First-principles data

Calculations on thiospinel ZnCr2S4 with BLYP yield a C33 of 121 GPa, a C44 of 46.2 GPa and a C66 of 46.2 GPa.
Calculations on corundum-type V2O3 (R-3c) with r2SCAN+D3 yield a C33 of 369 GPa, a C44 of 101 GPa and a C66 of 92.5 GPa. In experiments on it, the C33 is 332 GPa (trigonal, single crystal, 293 K, ultrasonic) and the C44 is 80 GPa (high-temperature metallic phase, 273 K).
Calculations on beta′-CuZn with r2SCAN meta-GGA yield a C33 of 147 GPa, a C44 of 98.0 GPa and a C66 of 98.0 GPa. In the lab, it shows a C44 of 82.4 GPa (experiment).
With PBE+U, we obtain for HoVO4 (I41/amd) a C33 of 300 GPa, a C44 of 45.7 GPa and a C66 of 19.8 GPa. Experimentally, it has a C33 of 310.5 GPa, a C44 of 48.5 GPa and a C66 of 16.07 GPa.
With SCAN, we obtain for zircon-type LuPO4 (I41/amd) a C33 of 417 GPa, a C44 of 87.4 GPa and a C66 of 23.4 GPa. Experimentally, LuPO4 (I41/amd) has a C33 of 382 GPa (Brillouin scattering), a C44 of 84.6 GPa (Brillouin scattering) and a C66 of 21.7 GPa (Brillouin scattering).
With vdW-DF2, we obtain for cubic V (No. 229) a C33 of 235 GPa, a C44 of 10.8 GPa and a C66 of 10.8 GPa. As measured, it has a C44 of 42.5 GPa (single crystal, 293 K, ultrasonic).
Calculations on rocksalt EuSe (No. 225) with revPBE yield a C33 of 98.8 GPa, a C44 of 22.0 GPa and a C66 of 22.0 GPa. In the lab, it shows a C44 of 22.8 GPa (cubic, 77 K).
With revTPSS, we obtain for Bi4Ge3O12 (I-43d) a C33 of 112 GPa, a C44 of 41.0 GPa and a C66 of 41.0 GPa. In experiments on Bi4Ge3O12 (I-43d), the C44 is 43.6 GPa (single crystal, 298 K).
Calculations on cubic FeV2O4 with r2SCAN+D4 yield a C33 of 288 GPa, a C44 of 70.9 GPa and a C66 of 70.9 GPa.
With HSEsol, we obtain for pyrite-type NiS2 (No. 205) a C33 of 206 GPa, a C44 of 71.3 GPa and a C66 of 71.3 GPa.
With optB88-vdW, we obtain for orthorhombic Mo2BC (No. 63) a C33 of 550 GPa, a C44 of 161 GPa and a C66 of 168 GPa.
With optB86b-vdW, we obtain for cubic MgO (No. 225) a C33 of 291 GPa, a C44 of 146 GPa and a C66 of 146 GPa. In the lab, MgO (Fm-3m) shows a C44 of 156.13 GPa (single crystal, 298 K).
With HSE06 hybrid DFT, we obtain for jadarite NaLiHSiB3O8 a C33 of 128 GPa, a C44 of 32.1 GPa and a C66 of 29.0 GPa.
With HSE06 hybrid DFT, we obtain for delafossite CoPdO2 (No. 166) a C33 of 649 GPa, a C44 of 67.3 GPa and a C66 of 118 GPa.
Calculations on wurtzite-derived BeSiN2 with r2SCAN0 yield a C33 of 567 GPa, a C44 of 176 GPa and a C66 of 204 GPa.
Calculations on RbTiO(PO4) (Pna21) with r2SCAN0 yield a C33 of 183 GPa, a C44 of 61.8 GPa and a C66 of 51.9 GPa.
Calculations on rhombohedral Bi2Te3 (No. 166) with optB86b-vdW yield a C33 of 32.2 GPa, a C44 of 22.5 GPa and a C66 of 24.5 GPa. Experiment gives it a C33 of 47.68 GPa (single crystal, 300 K, sound velocity), a C44 of 27.38 GPa (single crystal, 300 K) and a C66 of 23.35 GPa (single crystal, 300 K, sound velocity).
With vdW-DF-cx, we obtain for monoclinic BeAlSiO4(OH) (No. 14) a C33 of 300 GPa, a C44 of 100 GPa and a C66 of 76.9 GPa.
Calculations on half-Heusler ZrCoSb (F-43m) with rVV10 yield a C33 of 251 GPa, a C44 of 64.5 GPa and a C66 of 64.5 GPa.
Calculations on celestine (SrSO4) with r2SCAN+D3 yield a C33 of 134 GPa, a C44 of 3.9 GPa and a C66 of 28.5 GPa.
Calculations on cubic FeS2 with DFT-LDA yield a C33 of 487 GPa, a C44 of 133 GPa and a C66 of 133 GPa. Measurements on it find a C44 of 105.2 GPa (pyrite, single crystal, 298 K).
With vdW-DF2, we obtain for cubic Hf3N4 (No. 220) a C33 of 224 GPa, a C44 of 33.2 GPa and a C66 of 33.2 GPa.
Calculations on LiAlSi2O6 (C2/c) with AM05 yield a C33 of 259 GPa, a C44 of 93.9 GPa and a C66 of 77.1 GPa.
With rev-vdW-DF2, we obtain for pyrite-type PtSb2 a C33 of 217 GPa, a C44 of 45.2 GPa and a C66 of 45.2 GPa. When PtSb2 (Pa-3) is measured, the C44 is 59 GPa (pyrite, single crystal, 298 K, ultrasonic pulse-echo).